DFT results

DFT-PBEsol gives Na2Te (Fm-3m) (-2.4% biaxial strain in the (001) plane) a volume of 30.7 A^3/atom. In experiments on unstrained Na2Te (Fm-3m), the volume is 32.42 Å³/atom (diffraction).
PET-OMat-S (machine-learned potential) predicts that cadmium(II) telluride (uniaxial strain ∥ [001]: -3%) has a volume of 36.1 A^3/atom. When unstrained CdTe (F-43m) is measured, the volume is 34.01 Å³/atom (diffraction).